Calculations on gallium at the lithium position (next to 8 Li) in cubic Li3Au (space group Fm-3m, cubic) (substitution level 1/24) with LDA yield a density of states within about 0.4 eV of the Fermi level of 0.332 states/eV per atom.

Calculations on oxygen at the nitrogen position in rock-salt HfN (space group Fm-3m, cubic) (substitution level 1/27) with PBE yield a density of states within about 0.4 eV of the Fermi level of 0.298 states/eV per atom.

With PBEsol, we obtain for ZrFe6Ge6 (space group P6/mmm) a density of states within about 0.4 eV of the Fermi level of 0.990 states/eV per atom, a spin polarisation near the Fermi level of -38.18 % and a largest spin moment on one atom of 1.359 μB. Experiment gives it an ordered moment of 1.96 μB (for Fe, 2 K, powder neutron diffraction).

With LDA, we obtain for tetragonal Ba2NbTiO6 (space group P4/mmm, tetragonal) a density of states within about 0.4 eV of the Fermi level of 0.210 states/eV per atom.